Computed values

Calculations on MgMoN2 (P63/mmc) (at 6 GPa) with B3PW91 yield a calculated smallest direct gap of 2.806 eV.

Calculations on Ga4PAs3 (P-4m2) (on the lattice of Al4PAs3) with r2SCAN meta-GGA yield a calculated smallest direct gap of 1.192 eV. As measured, Ga4PAs3 (alloy, F-43m) has a band gap of 1.72 eV (film, photoluminescence).

Calculations on Ag2CdGeSe4 (I-4) with HSEsol yield a calculated smallest direct gap of 1.028 eV.

With TASK, we obtain for Fr2BaSrF6 (Fm-3m) (-1% biaxial strain in the (111) plane) a calculated smallest direct gap of 8.913 eV.